crystal & space group & functional & remark & result & experiment \\
\hline
Fm-3m Al (110) on a P42/mnm Bi2MgO6 (110) substrate & - & r²SCAN+rVV10 with HSE06 band edges & this method failed a lab check: a barrier's change between two metals on one substrate & electron barrier -0.879 eV; hole barrier 1.95 eV & - \\
tetragonal Mo2B & I4/mcm & r²SCAN & - & volume 12.1 Å³ per atom & volume = 12.15 Å³/atom (diffraction) \\
amorphous Hf0.7Ca0.3O1.7 on 4H-SiC & - & dielectric-dependent PBE0 & a learned potential made the glass & calculated insulator gap 6.32 eV & - \\
In0.625Ga0.375P/In0.875Al0.125As0.125P0.875 on AlP0.4375Sb0.5625(110) & - & HSE06 + SOC & - & electron barrier from the first layer into the second 0.131 eV; hole barrier from the first layer into the second 0.0742 eV; calculated first layer's gap 1.30 eV; calculated second layer's gap 1.50 eV & - \\
AlN–Ga0.75Al0.25N heterointerface, strained to AlN (0001) & - & HSE06 + SOC & this method failed a lab check: barrier for holes & hole barrier from the first layer into the second -0.637 eV & - \\
Fm-3m Au (100) grown on R-3m RbLaS2 (10-14), coincidence cell 3 & - & r²SCAN+rVV10 & this method failed a lab check: work of separation & work of separation 0.970 J/m² & - \\
I4/mmm KAgO (101) grown on P63/mmc WSe2 (0001) & - & r²SCAN+rVV10 & - & work of separation 0.236 J/m²; shortest distance across 3.10 Å; interface dipole -1.08 eV & - \\
GaAs–ZnSe heterointerface, strained to Ge (110) & - & HSE06 + SOC & this method failed a lab check: barrier for electrons & electron barrier from the first layer into the second 0.0566 eV & the interface of GaAs with ZnSe: conduction band offset = 0.113 eV (in size, internal photoemission) \\